Calculated properties

Q: What does DFT-PBE give for a 2D sheet of PbCl2 (lead chloride)?
A: The lattice parameter along the a axis is 4.386 angstrom, the ⟨dNN⟩ is 2.940 angstrom and the out-of-plane distance between the outermost atoms is 2.989 angstrom.

Task: estimate the DFT (r2SCAN) result for Hf2WVO8 (hafnium tungsten vanadium oxide) [Cmmm, orthorhombic].
Answer: lattice parameter along the a axis 6.710 angstrom, b lattice parameter 6.764 angstrom, length of lattice vector c 6.280 angstrom, crystal density 8.387 g/cm³, ⟨dNN⟩ 1.975 angstrom and min. Hf–1NN distance 2.024 angstrom

Q: What does DFT (r2SCAN) give for ZrSnSe4 (zirconium tin selenide) [Cmmm, orthorhombic] (at 6 GPa)?
A: The lattice parameter along the a axis is 8.773 angstrom, the b lattice parameter is 8.870 angstrom, the length of lattice vector c is 3.862 angstrom, the crystal density is 5.811 g/cm³, the ⟨dNN⟩ is 2.607 angstrom and the min. Se–1NN distance is 2.605 angstrom.

Task: estimate the DFT-PBEsol result for Ta2WCN2 [Amm2, orthorhombic] (+0.8% biaxial strain in the (100) plane).
Answer: lattice parameter along the a axis 2.847 angstrom, b lattice parameter 8.853 angstrom, length of lattice vector c 5.100 angstrom, crystal density 15.13 g/cm³, ⟨dNN⟩ 2.207 angstrom and min. N–1NN distance 2.212 angstrom

Task: estimate the DFT-PBE result for the Co-Au-Ag-Cd compound CoAu3AgCd3 [P4mm, tetragonal].
Answer: lattice parameter along the a axis 4.265 angstrom, length of lattice vector c 7.984 angstrom, crystal density 12.52 g/cm³, ⟨dNN⟩ 2.877 angstrom, min. Co–1NN distance 2.804 angstrom and distance from cobalt to the furthest atom in its first coordination sphere 3.016 angstrom

Task: estimate the DFT-PBE result for BaMnCoAs2 (barium manganese cobalt arsenide) [I-4m2, tetragonal] (remark: doubtful).
Answer: lattice parameter along the a axis 3.978 angstrom, length of lattice vector c 13.15 angstrom, crystal density 6.399 g/cm³ and ⟨dNN⟩ 2.606 angstrom

Task: estimate the DFT-PBE result for alpha-Ti [P6_3/mmc, hexagonal] (+1% uniaxial strain along [1-100]).
Answer: lattice parameter along the a axis 2.958 angstrom, length of lattice vector c 4.640 angstrom, crystal density 4.555 g/cm³, ⟨dNN⟩ 2.870 angstrom, min. Ti–1NN distance 2.870 angstrom and distance from titanium to the furthest atom in its first coordination sphere 2.958 angstrom
In the lab, unstrained Ti (P63/mmc) shows a density of 4.5 g/cm³ (298 K). In the lab, unstrained Ti (α, P63/mmc) shows a = 2.95 Å (298 K).

Task: estimate the DFT-PBEsol result for GaAlAsSb [P3m1, trigonal] (at 4 GPa).
Answer: lattice parameter along the a axis 4.081 angstrom, length of lattice vector c 26.95 angstrom, crystal density 5.014 g/cm³ and ⟨dNN⟩ 2.478 angstrom

Task: estimate the DFT-PBE result for CuBiS2 [Pnma] (+2.4% biaxial strain in the (001) plane).
Answer: lattice parameter along the a axis 6.435 angstrom, b lattice parameter 4.043 angstrom, length of lattice vector c 14.10 angstrom, crystal density 6.096 g/cm³, ⟨dNN⟩ 2.403 angstrom and min. S–1NN distance 2.308 angstrom
In experiments on CuBiS2 (Pnma), a = 6.141, b = 3.919, c = 14.524 Å (powder X-ray diffraction with Si standard, on the paper's own axes). In experiments on unstrained CuBiS2 (emplectite, Pnma), the density is 6.38 g/cm³.

Task: estimate the rev-vdW-DF2 result for WMo3Te8 (tungsten molybdenum telluride) [Imm2, orthorhombic].
Answer: lattice parameter along the a axis 3.535 angstrom, b lattice parameter 28.14 angstrom, length of lattice vector c 6.123 angstrom, crystal density 8.139 g/cm³ and ⟨dNN⟩ 2.732 angstrom

Task: estimate the r2SCAN+D3(BJ) result for H2SeO4 [P2_12_12_1, orthorhombic].
Answer: lattice parameter along the a axis 4.567 angstrom, b lattice parameter 8.074 angstrom, length of lattice vector c 8.221 angstrom, crystal density 3.177 g/cm³, ⟨dNN⟩ 1.260 angstrom and min. O–1NN distance 1.011 angstrom
Experimentally, it has a = 4.623, b = 8.181, c = 8.542 Å (diffraction, on the paper's own axes) and a density of 2.95 g/cm³ (288 K, printed as specific gravity).

Q: What does DFT (LDA) give for the Mn-Fe-Pt-Ni compound MnFePtNi [Cmmm, orthorhombic] (at 1.5 GPa)?
A: The lattice parameter along the a axis is 7.141 angstrom, the b lattice parameter is 10.04 angstrom, the length of lattice vector c is 2.563 angstrom, the crystal density is 13.17 g/cm³, the ⟨dNN⟩ is 2.353 angstrom and the min. Mn–1NN distance is 2.103 angstrom.

Q: What does DFT-PBE give for Zn3InGaO6 (zinc indium gallium oxide) [R3m, rhombohedral] (+3% uniaxial strain along [0001])?
A: The lattice parameter along the a axis is 3.311 angstrom, the length of lattice vector c is 43.31 angstrom, the crystal density is 5.775 g/cm³, the ⟨dNN⟩ is 2.020 angstrom, the min. O–1NN distance is 1.911 angstrom and the distance from oxygen to the furthest atom in its first coordination sphere is 2.223 angstrom.

Task: estimate the DFT (r2SCAN) result for K2Sr8Si3S5 [Fmm2, orthorhombic] (at 1 GPa).
Answer: lattice parameter along the a axis 12.10 angstrom, b lattice parameter 15.76 angstrom, length of lattice vector c 10.96 angstrom, crystal density 3.256 g/cm³, ⟨dNN⟩ 2.841 angstrom and min. Sr–1NN distance 2.741 angstrom

Q: What does PBE+D3(BJ) give for In2Ga2SSe3 [P3m1, trigonal]?
A: The lattice parameter along the a axis is 3.859 angstrom, the length of lattice vector c is 16.16 angstrom, the crystal density is 5.083 g/cm³ and the ⟨dNN⟩ is 2.540 angstrom.

Task: estimate the DFT-PBE result for HfNb3Si3Ge [Pm, monoclinic].
Answer: lattice parameter along the a axis 5.126 angstrom, b lattice parameter 3.776 angstrom, length of lattice vector c 6.718 angstrom, crystal density 7.843 g/cm³, ⟨dNN⟩ 2.548 angstrom and lattice parameter β (conventional cell) 90.46 deg

Task: estimate the DFT-PBE result for NaLaZr2O6 (sodium lanthanum zirconium oxide) [Imm2, orthorhombic].
Answer: lattice parameter along the a axis 5.850 angstrom, b lattice parameter 8.147 angstrom, length of lattice vector c 5.777 angstrom, crystal density 5.311 g/cm³, ⟨dNN⟩ 2.159 angstrom and min. La–1NN distance 2.366 angstrom

Q: What does DFT (LDA) give for a 2D sheet of W2S3Se (-1.5% uniaxial strain along a shortest lattice vector)?
A: The lattice parameter along the a axis is 3.105 angstrom, the b lattice parameter is 5.469 angstrom, the ⟨dNN⟩ is 2.396 angstrom, the out-of-plane distance between the outermost atoms is 3.284 angstrom, the min. S–1NN distance is 2.374 angstrom and the distance from sulfur to the furthest atom in its first coordination sphere is 2.389 angstrom.

Q: What does DFT-PBE give for PtNi3Si4 [Pm] (+3% uniaxial strain along [010])?
A: The lattice parameter along the a axis is 5.230 angstrom, the b lattice parameter is 3.540 angstrom, the length of lattice vector c is 5.672 angstrom, the crystal density is 7.647 g/cm³, the ⟨dNN⟩ is 2.323 angstrom and the min. Pt–1NN distance is 2.388 angstrom.

Q: What does DFT-PBE give for the Ir-Co-Ni compound IrCo2Ni [P4/mmm, tetragonal] (at 16 GPa)?
A: The lattice parameter along the a axis is 2.556 angstrom, the crystal density is 13.66 g/cm³, the ⟨dNN⟩ is 2.463 angstrom, the min. Ir–1NN distance is 2.553 angstrom, the distance from iridium to the furthest atom in its first coordination sphere is 2.556 angstrom and the volume change is -6.192 %.

Q: What does DFT-PBE give for the Ni-Cu-Zn compound NiCu2Zn [P4/mmm, tetragonal] (-1.5% uniaxial strain along [001])?
A: The lattice parameter along the a axis is 3.622 angstrom, the length of lattice vector c is 3.651 angstrom, the crystal density is 8.707 g/cm³, the ⟨dNN⟩ is 2.561 angstrom, the min. Ni–1NN distance is 2.561 angstrom and the distance from nickel to the furthest atom in its first coordination sphere is 2.571 angstrom.
As measured, unstrained NiCu2Zn (P4/mmm) has a = 3.635, c = 3.635 Å.

Task: estimate the DFT-PBE result for 2H-CuInO2 [P6_3/mmc, hexagonal] (+1.6% biaxial strain in the (11-20) plane).
Answer: lattice parameter along the a axis 3.389 angstrom, length of lattice vector c 11.87 angstrom, crystal density 6.015 g/cm³, ⟨dNN⟩ 1.959 angstrom, min. O–1NN distance 1.873 angstrom and distance from oxygen to the furthest atom in its first coordination sphere 1.873 angstrom

Task: estimate the DFT (r2SCAN) result for Zr2HfO6 (zirconium hafnium oxide) [I4/mmm, tetragonal] (at 6 GPa).
Answer: lattice parameter along the a axis 3.561 angstrom, length of lattice vector c 15.11 angstrom, crystal density 7.922 g/cm³ and ⟨dNN⟩ 2.177 angstrom

Q: What does PBE+U give for the Gd-Pd-Ga compound Gd2PdGa12 [P4/nbm, tetragonal]?
A: The lattice parameter along the a axis is 6.167 angstrom and the length of lattice vector c is 15.37 angstrom.